{"compound": "Ag5Fe3In2S10", "space_group": "Pm", "method": "r2SCAN+rVV10", "energy of formation [eV per atom]": -0.45}
{"compound": "Mg2NbN3", "space_group": "Cc", "method": "DFT-HSE06", "calculated band gap [eV]": 2.49}
{"compound": "MgMn3Ni3Ir", "space_group": "#166", "method": "DFT-r2SCAN", "net moment [μB per atom]": 1.75}
{"compound": "Mg(ClO4)2", "space_group": "#147", "method": "vdW-DF-cx", "exfoliation energy [meV/Å²]": 11.3}
{"compound": "Rb2SrCaF6", "space_group": "#225", "method": "DFT-PBE", "volume [Å³ per atom]": 20.1}
{"compound": "Mg4NiO5", "space_group": "#166", "method": "r2SCAN+U", "volume [Å³ per atom]": 9.3}
{"compound": "BiSbO3", "space_group": "#216", "method": "DFT-PBE", "energy of formation [eV per atom]": -1.20}
{"compound": "calcite-type AlBO3", "method": "DD-RSH-CAM", "calculated band gap [eV]": 10.30}
{"compound": "YbGe2", "space_group": "#191", "method": "DFT-r2SCAN", "net moment [μB per atom]": 0.00}
{"compound": "Li3VO4·8H2O", "space_group": "#1", "method": "evGW0 from r2SCAN", "least direct gap by evGW0 [eV]": 7.79}
{"compound": "NaBO2", "space_group": "#167", "system": "gap: HSE06, wavelength: 589, thickness: 500", "method": "r2SCAN with independent particles and HSE06's gap", "spread of the onset of absorption between polarisations [eV]": 0.20, "absorption coefficient at 589 nm [per μm]": 0.00, "electronic permittivity by independent particles": 2.37, "Abbe number": 70.1}
{"compound": "CdAl2S4", "space_group": "R3m", "method": "DFT-PBE", "calculated least direct gap [eV]": 1.09, "experiment": "CdAl2S4 (I-4): band gap 3.82 eV (single crystal, 295 K, transmittance and reflectance)"}
{"compound": "hollandite-type AgMn4O8", "method": "DFT-r2SCAN", "energy of formation [eV per atom]": -1.84}
{"compound": "InAlS3", "space_group": "R3c", "method": "DFT-HSE06", "calculated least direct gap [eV]": 2.69}
{"compound": "Y2ScGe2", "space_group": "#71", "method": "DFT-r2SCAN", "volume [Å³ per atom]": 23.2}
{"compound": "Eu6N3Br2F", "space_group": "P-3m1", "method": "r2SCAN+rVV10", "volume [Å³ per atom]": 20.2}